Computed values

PbZrO3 in Amm2 by HSE06 -> cell volume per atom 14.6 Å^3/atom [expt.: volume 14.36 Å³/atom (diffraction)]
ZrTe7Se8O32 in P1 by r2SCANh -> cell volume per atom 15.4 Å^3/atom
CaSc2Te4 in R-3m by r²SCAN -> cell volume per atom 31.5 Å^3/atom
Sr3B2S6 in C2/c by r²SCAN -> cell volume per atom 23.4 Å^3/atom [expt.: volume 23.05 Å³/atom (diffraction)]
Pm15YSe8O48 in P1 by r²SCAN -> cell volume per atom 12.9 Å^3/atom
Fe4Al3 in R-3m by r²SCAN -> cell volume per atom 12.6 Å^3/atom
Rb2B2Se7 in C2/c by r²SCAN -> cell volume per atom 28.9 Å^3/atom [expt.: volume 27.76 Å³/atom (diffraction)]
Pr3Au5In in Pmn21 by r²SCAN -> cell volume per atom 23.8 Å^3/atom
Ag8ZrTe6 in R-3 by r2SCAN+rVV10 -> cell volume per atom 24.5 Å^3/atom
MgZr2Be2 in P4/mbm by r²SCAN -> cell volume per atom 16.9 Å^3/atom
Ge2SiSe6 in C2/c by r2SCAN+rVV10 -> cell volume per atom 26.7 Å^3/atom
RbC4O3N2H4I in P21/c by r²SCAN -> cell volume per atom 15.0 Å^3/atom